First-principles data

Mn3FeZn2Al2 (Fmmm) was studied in PBEsol, where its volume equals 13 Å³ per atom.
CuGaSiTe4 (I-4, No. 82) was studied in r2SCAN, where its calculated energy gap equals 1.2 eV.
Within r2SCAN, Lu4CO3 (Cmmm, No. 65) is found to have a volume of 13 Å³ per atom.
Within r2SCAN, MgCdHg2Te4 (Pmm2, No. 25) is found to have an electron band mass of 0.06 mₑ.
Within mBEEF, Zr2MnZn (P4/mmm, No. 123) is found to have a volume of 17 Å³ per atom.
Ni3Pd3InSn (Pm, No. 6) ((010)-plane biaxial strain: +2%, cell clamped out of plane) was studied in MACE-MPA-0 (machine-learned potential), where its strain energy per atom equals 10.09 meV/atom and its mean in-plane stress σ_∥ (positive = tensile) equals 5.119 GPa.
CsKCa2P2 (P4mm, No. 99) was studied in TPSS (remark: doubtful: it includes the strain energy of another functional's geometry), where its enthalpy of formation equals -0.9 eV per atom.
Within PBEsol, L12-ordered CoPt3 ([001] axis strained uniaxially by -0.5%) is found to have an orbital contribution to the magnetic moment of the most magnetic element of 0.057 Bohr magnetons, a strain energy per atom of 0.244 meV/atom and a stress along the uniaxial loading direction (positive for tension) of -1.121 GPa.
Within PET-MAD-S 1.6 (machine-learned potential), Cs2Rb2HgSb2 (R-3m, No. 166) (under biaxial strain of +1% in the (0001) plane) is found to have a volume of 53 Å³ per atom.
Within r2SCAN, Cu2GeSe2Te (Imm2, No. 44) is found to have a length of lattice vector a of 4.068 Å, a cell parameter along the b axis of 11.94 Å, a unit cell dimension c of 5.732 Å, a ρ_calc of 5.791 g cm⁻³ and a mean NN distance of 2.426 Å.
Within optB88-vdW, Ti2HfMoC4 (C2/m, No. 12) is found to have a density of states within about 0.2 eV of the Fermi energy of 0.343 states/eV per atom.
Within vdW-DF-cx, VZnHgGa (Pmma) is found to have a calculated energy gap of 0.0 eV.
Sb2As2Te3 (Pm, No. 6) was studied in r2SCAN+D3(BJ), where its smallest first-neighbour distance of arsenic equals 2.716 Å and its longest As–neighbour distance in the first coordination sphere equals 3.315 Å.
Within r2SCAN, YMnCoGe2 (I-4m2, No. 119) is found to have a calculated energy gap of 0.0 eV.
Zr4AsSe5 (C2/m) (+2.4% biaxial strain in the (001) plane) was studied in HSE12, where its volume equals 24 Å³ per atom.
Within MACE-MPA-0 (machine-learned potential), RuAu3Al4 (P4/mmm, No. 123) is found to have an enthalpy of formation of -0.4 eV per atom.
Within PET-OMat-S (machine-learned potential), Fe3Rh4Si (I4/mmm, No. 139) is found to have a Debye temperature derived from elastic moduli of 389.3 K.
Mg2HfZrRh2Ga2 (P-4m2, No. 115) (P-4m2 configuration, 100% heteroatomic pairs) was studied in PBEsol, where its density of states within about 0.4 eV of the Fermi energy equals 0.443 states/eV per atom.
Within optPBE-vdW, ZrIrCuIn (F-43m, No. 216) is found to have an enthalpy of formation of -0.4 eV per atom.
Zr6N (P-31m, No. 162) ([11-20] axis strained uniaxially by +1%) was studied in SevenNet-0 (machine-learned potential), where its strain energy per atom equals 0.195 meV/atom and its stress along the uniaxial loading direction (positive for tension) equals 0.265 GPa.
VTi2Si3C6 (P3m1, No. 156) was studied in PBEsol, where its volume equals 11 Å³ per atom.
Within PBEsol, KRhF6 (R-3, No. 148) (under biaxial strain of +2% in the (10-10) plane) is found to have a total magnetic moment per atom of 0.2 μ_B/atom.
Co6Rh (C2/m, No. 12) was studied in MACE-MPA-0 (machine-learned potential), where its enthalpy of formation equals 0.0 eV per atom.
Al2PAs (R3m, No. 160) was studied in DSH, where its calculated minimum vertical band gap equals 3.129 eV.
CoPtGeSi (Pmc21) (+1.8% shear strain between [001] and [100]) was studied in r2SCAN, where its calculated energy gap equals 0.0 eV.
Within HSE06, HgZnSe2 (Cm) is found to have a smallest first-neighbour distance of selenium of 2.460 Å and a longest Se–neighbour distance in the first coordination sphere of 2.648 Å.
Si2C3 (Imma, No. 74) (under biaxial strain of +0.8% in the (010) plane) was studied in rVV10, where its volume equals 12 Å³ per atom.
WCo2 (C2/m, No. 12) (at 12 gigapascals) was studied in r2SCAN, where its length of lattice vector a equals 7.993 Å, its cell parameter along the b axis equals 3.543 Å, its unit cell dimension c equals 5.080 Å, its ρ_calc equals 14.59 g cm⁻³, its mean NN distance equals 2.462 Å and its smallest first-neighbour distance of tungsten equals 2.439 Å.
rock-salt calcium oxide (Fm-3m, No. 225) (under biaxial strain of -1.2% in the (110) plane) was studied in rigid-ion Morse (force field), where its volume equals 13 Å³ per atom. In experiments on unstrained CaO (Fm-3m), the volume is 13.94 Å³/atom (298 K, diffraction).
Within r2SCAN+rVV10, PbCd4S3Se2 (Imm2) is found to have a volume of 28 Å³ per atom.
Ti4IrRh3As4 (P-43m, No. 215) was studied in PBEsol, where its calculated minimum vertical band gap equals 0.835 eV.
palmierite-type strontium orthovanadate (under biaxial strain of +1.5% in the (0001) plane) was studied in B1WC, where its calculated energy gap equals 5.2 eV. In experiments on unstrained Sr3V2O8 (rhombohedral, R-3m), the optical gap is 3.85 eV (fundamental absorption boundary, optical absorption).